1. P2H3Br3 [P-1]: r2SCAN+D4 average volume per atom 21.4 Å^3/atom
2. rhombohedral NiCoO3 [R-3]: r2SCAN+rVV10 FM stabilisation energy against the most favourable competing order 54.7 meV per magnetic atom
3. tetragonal Li2BeP4O12 [P-421c]: HSE06 calculated direct band gap 7.92 eV, density 2.52 g cm⁻³, energy above the convex hull of competing phases 41 meV atom⁻¹
4. rhombohedral Pt3Pb2S2 [R-3m]: r2SCAN magnetization M 0.00 μB per atom
5. monoclinic Li2Mn5O11 [C2/m]: r2SCAN+U maximum local magnetic moment 2.70 Bohr magnetons, magnetization 0.00 T, FM stabilisation energy against the most favourable competing order -12 meV per magnetic atom
6. trigonal Rb2Sr2Te2O9 [P-3m1]: r2SCANh average volume per atom 14.6 Å^3/atom
7. monoclinic NiFe5O8 [C2/m]: r2SCAN+U formation energy per atom -1.62 eV/atom
8. monoclinic PbBiO2F [Cm]: r2SCAN average volume per atom 17.6 Å^3/atom
9. HfVC [P4/nmm]: r2SCAN formation energy per atom -0.69 eV/atom
10. rhombohedral Y2O3 [R-3c]: a learned potential, on a structure that the potential relaxed and DFT didn't volume after relaxation with a machine-learning interatomic potential instead of DFT 14.41 Å^3/atom, MLIP formation energy (MLIP-relaxed structure, no DFT relaxation) -3.942 eV/atom, machine-learned force field energy above the hull of competing phases (MLFF-optimised geometry, not optimised by DFT) 50 meV atom⁻¹; vs experimental value: Y2O3 (Ia-3): volume = 14.87 Å³/atom (diffraction), formation enthalpy = -1905.3 kJ/mol (298 K)
11. monoclinic CuRe2O8 [C2/m]: r2SCAN+rVV10 average volume per atom 14.6 Å^3/atom
12. orthorhombic KNb2O4 [Pmm2]: r2SCAN formation energy per atom -2.59 eV/atom
13. Nd3MgRu2 [P4/mmm]: PBE average volume per atom 24.7 Å^3/atom
14. tetragonal MnCoGa2 [I4/mmm]: PBE calculated band gap 0.00 eV
15. triclinic Tl3PS4 [P-1]: r2SCAN first-step O2 uptake by mass 6.2 %
16. orthorhombic Ra2SiS4 [Pnma]: r2SCANh formation energy per atom -1.82 eV/atom
17. cubic CdTe: r2SCAN+D4 negative of the reaction energy for O2 uptake 3.54 eV per molecule, first-step O2 uptake by mass 20.0 %
18. monoclinic LiNiO2 [P21/c]: r2SCANh r2SCANh band gap 1.50 eV, ΔEg (smallest vertical gap minus band gap, r²SCANh) 0.44 eV; vs experimental value: LiNiO2 (R-3m): band gap = 0.4 eV (powder)
19. cubic Cs2NiGeCl6 [Fm-3m]: r2SCAN+rVV10 maximum local magnetic moment 1.54 Bohr magnetons, magnetization 0.00 T, FM stabilisation energy against the most favourable competing order -47 meV per magnetic atom
20. tetragonal Ba4Fe2Te4Br5 [I4/m]: r2SCAN+rVV10 average volume per atom 34.6 Å^3/atom
21. monoclinic AuO2 [P2/m]: r2SCAN calculated band gap 0.24 eV
22. monoclinic CsPSO6 [P21/m]: r2SCAN+rVV10 formation energy per atom -1.92 eV/atom
23. (H3O)CoF3 [R3c]: r2SCAN average volume per atom 8.2 Å^3/atom
24. β-CaGe2: r2SCAN+rVV10 density 4.44 g cm⁻³, energy above the convex hull of competing phases -56 meV atom⁻¹, cohesive energy of the solid 4.02 eV/atom, N(EF) 0.11 per eV per atom
25. wolframite-type GaNbO4: r2SCAN calculated direct band gap 3.71 eV
26. cubic Fe4Pt9Au3 [Pm-3m]: r2SCAN magnetization M 0.00 μB per atom
27. rhombohedral CoSiF6 [R-3], double counting: following, kelvin: 1200: PBEsol+DMFT at 1200 K, paramagnetic band gap of the paramagnetic state from DMFT 7.2 eV, DMFT long-time local moment along one axis in the paramagnetic state, maximum over sites 2.9 Bohr magnetons, maximum DMFT instantaneous local moment √⟨m_z²⟩ 2.96 Bohr magnetons
28. NaLa3I4 [P63mc]: HSE06 calculated band gap 0.00 eV
29. orthorhombic TlOF [Fddd]: PBE formation energy per atom -1.15 eV/atom
30. BaSr2W2O9 [R-3m]: r2SCAN magnetization M 0.00 μB per atom
31. CaCr2Cl6 [P-1]: r2SCAN+rVV10 formation energy per atom -1.87 eV/atom
32. YAgO2 [P63/mmc]: GLLB-SC calculated minimum direct gap minus fundamental gap from GLLB-SC 0.31 eV